Computed values

DFT (PBEsol) run on Ga2CS in P3m1, biaxial ε_∥ = +3.6%, (10-10) plane finished: lowest q = 0 optical phonon frequency ν_opt (minus sign if imaginary) = 97.60 cm⁻¹
DFT (PBE) run on Ga4PAs3 in Amm2, +3.6% strain along [100], no Poisson relaxation finished: calculated band gap = 0.15 eV [experiment: Ga4PAs3 (alloy, F-43m): band gap = 1.72 eV (film, photoluminescence)]
HSE06@PBE run on Na2PdC2 in P-3m1, biaxial ε_∥ = +2%, (0001) plane finished: calculated band gap = 1.60 eV [experiment: unstrained Na2PdC2 (P-3m1): smallest direct gap = 2.09 eV (powder, diffuse reflectance)]
DFT (PBE) run on GeBiGaSe4 in I-4m2 finished: density ρ = 6.219 g/cm3, mean nearest-neighbour distance = 2.739 angstrom, lattice parameter a = 5.719 angstrom, c-axis length = 10.89 angstrom, mean bond length between the Ga site and its 6 nearest neighbours = 2.767 angstrom
PET-OMat-S (machine-learned potential) run on Fe4GaS8 in F-43m (remark: not the ground state) finished: aggregate compressional wave velocity V_P = 4.945 km s⁻¹, v_t (polycrystal) = 2.866 km s⁻¹, Θ_D (elastic) = 372.1 K
r²SCAN+D3(BJ) run on V2NbC3 in P-3m1 finished: density of states at the Fermi level = 0.473 states/eV per atom
MACE-MPA-0 (machine-learned potential) run on Sc2InGaO6 in R-3, R-3 configuration, 100% heteroatomic pairs finished: K_0 = 169 GPa
DFT (PBE) run on Ba2Cu2PSb in P-6m2, biaxial ε_∥ = +3%, (0001) plane finished: calculated band gap = 0.00 eV